DFT results

ordered Mg$_{0.5}$Cd$_{0.5}$S (space group R-3m), (0001)-plane biaxial strain: -1.5%; GGA-PBE; m$_{h}$* (harmonic average over directions) 0.724 m0; strain energy per atom 4.237 meV per atom; mean in-plane stress σ$_{∥}$ (positive = tensile) -2.220 GPa
WRu$_{3}$O$_{8}$ (space group R-3); GGA-PBE; density of states N(E) averaged over approximately E$_{F}$ ± 0.4 eV 0.624 states/eV per atom
zinc-blende GaN (space group F-43m); WC; energy relative to wurtzite 5.27 meV per atom
Pb7C (space group Amm2); MACE-MPA-0 (machine-learned potential) (remark: doubtful: it relaxed to a cell whose proportions differ from the given one's by over 8%); average volume per atom 34 A^3/atom
ordered PbHgS$_{1.5}$Se$_{0.5}$ (space group P3m1); PET-OMat-S (machine-learned potential); average volume per atom 32 A^3/atom
Al$_{2}$Ga$_{3}$InN$_{6}$ (space group Cm), (001)-plane biaxial strain: +1%; GGA-PBE; electron band mass 0.18 m0
ordered K$_{0.5}$Na$_{0.5}$H$_{2}$N (space group Pm), at p = 4.5 GPa; GGA-PBE; calculated energy band gap 2.1 eV
Al$_{2}$GaIn$_{4}$P$_{7}$ (space group R3m); GGA-PBE; formation energy per atom -0.3 eV/atom
GaIn$_{2}$P$_{2}$As (space group Imm2); r²SCAN; formation energy per atom -0.4 eV/atom
15R-zinc sulfide (space group R3m), +2.25% [1-100]/[0001] shear strain; GGA-PBEsol; mean nearest-neighbour distance 2.317 angstrom; shortest bond length from S to its first coordination sphere 2.315 angstrom; maximum distance from S to its first-shell neighbors 2.326 angstrom
In3ScN4 (space group P3m1); r²SCAN; frequency of the lowest Γ-point optical mode (negative values denote imaginary frequencies) 68.08 cm-1
Ni$_{3}$Pd (space group Cmmm); EAM (force field); bulk modulus B$_{0}$ 156 GPa
zircon-type scandium arsenate (space group I4$_{1}$/amd); GGA-PBEsol; static dielectric constant 13
ordered HgS$_{0.5}$Se$_{0.5}$ (space group P3m1); GGA-PBEsol (remark: without LO-TO splitting); highest-frequency Γ mode without LO–TO splitting 243 cm-1
GaSc$_{3}$C (space group Pm-3m); PET-OMat-S (machine-learned potential); longitudinal sound speed in the polycrystalline material 7.232 km s⁻¹; polycrystalline transverse sound velocity 4.554 km s⁻¹; θ$_{D}$^el 569.1 K
Ge$_{5}$Si (space group Imm2), -1% [100] uniaxial strain; GGA-PBEsol; strain energy per atom 0.938 meV per atom; axial stress under uniaxial loading (tensile positive) -1.341 GPa
Ca4Ga2Mn2O11 (space group P4/mmm); GGA-PBE (remark: not the ground state); net spin moment 0.3 μB/atom
ordered MgS$_{0.5}$Se$_{0.5}$ (space group P4/mmm), under uniaxial strain of +1.5% in the [110] direction, other dimensions fixed; GW (G0W0@PBE); calculated energy band gap 3.4 eV
W$_{3}$Ti$_{2}$NbN$_{6}$ (space group P3m1); r²SCAN; ρ 11.31 g/cm3; mean nearest-neighbour distance 2.165 angstrom; lattice parameter along the a axis 2.871 angstrom; c lattice constant 16.94 angstrom
FeCu$_{2}$Ca$_{3}$O$_{6}$ (space group P4/mmm); PET-OMat-S (machine-learned potential); G$_{Hill}$ 57.54 GPa; Hill Young's modulus E$_{H}$ 147.2 GPa; elastic stiffness c11 243.3 GPa; elastic stiffness c12 115.1 GPa; elastic stiffness c13 40.65 GPa; elastic stiffness c33 165.1 GPa
Ti2Sn (space group P63/mmc), at 10 GPa; GGA-PBEsol; volumetric change -6.591 %
GaIrCu$_{2}$ (space group Fm-3m), at p = 20 GPa; GGA-PBEsol; average volume per atom 12 A^3/atom
CsAgF3 (space group I4/mcm); GGA-PBEsol; average volume per atom 17 A^3/atom [experimental value: volume = 17.94 Å³/atom (diffraction)]
Cd2Fe2OF6 (space group Fd-3m); PBE+U; formation energy per atom -2.4 eV/atom